compound	symmetry	system	functional	theoretical band gap Eg [eV]	measured
Cs3CuO	#194	-	DFT-PBE	1.6	-
ZrVP	Pnma	(001) surface, 3.9 Å film	DFT-r2SCAN	0.0	-
zinc-blende ZnS	F-43m	-	DFT-HSE06	3.5	band gap 3.6 eV (sphalerite)
MnP (manganese phosphide)	#62	(100)-oriented surface, slab thickness = 7.7 Å	WC	0.0	bulk MnP (Pnma): band gap 0 eV (a metal, no gap)
Janus SnSSe	P3m1	-	HSEsol	1.4	SnSSe (alloy, P-3m1): band gap 1.59 eV (nanostructure, diffuse reflectance)
orthorhombic germanium monosulfide	#62	-	DFT (LDA)	1.2	band gap 1.69 eV (orthorhombic layered, 80 K, optical absorption)
δ′-niobium mononitride	#194	(10-10)-oriented surface, slab thickness = 7.7 Å	rev-vdW-DF2	0.0	bulk NbN (δ, cubic, Fm-3m): band gap 0 eV (a metal, no gap)
Ga2AsSb	P3m1	(11-20) surface, 4.2 Å film	DFT-HSE06	2.2	bulk GaAs0.5Sb0.5 (alloy, F-43m): band gap 0.81 eV
NaZnH3	#221	-	WC	0.0	-
TiNbO4	I-4m2	-	revPBE	0.0	-
Cu	-	(001) film, about 11 Å thick, with Pt for the outermost Cu	revPBE	0.0	-
Cs2NaBr3	#164	-	HSE06@PBE	5.2	-
ZnSiTe3	#160	2D sheet, 2-layer stack	rev-vdW-DF2	0.0	-
ordered Mg0.75Zn0.25O	#12	(010)-oriented surface, slab thickness = 6.0 Å	HSE06@PBE	3.2	-
antifluorite potassium selenide	-	-	B3LYP	3.4	-
AlGaHfMoO8	#8	-	WC	1.7	-
TaPbS2	#194	-	r2SCAN+SOC	0.0	band gap 0 eV (a metal, no gap)
Ge3H	-	2D sheet	DFT-HSE06	0.8	-
Cu2InScO4	P-3m1	-	r2SCAN+D3(BJ)	1.1	-
GaAlO3	#31	-	PBE+D3(BJ)	2.6	GaAlO3 (alloy, R-3c): band gap 6.45 eV (film, XPS energy-loss onset)
Bi3SbTe6	#8	2D sheet, 2-layer stack	HSE06@PBE	0.8	-
antifluorite magnesium germanide	-	(111)-oriented surface, slab thickness = 3.7 Å	HSE06@PBE	1.1	bulk Mg2Ge (CaF2 type, Fm-3m): band gap 0.57 eV (indirect, optical)
YAl2 (yttrium dialuminide)	#141	-	DFT-PBE	0.0	YAl2 (Fd-3m): band gap 0 eV (a metal, no gap)
SiGeN2O	#4	-	DFT-PBEsol	4.1	-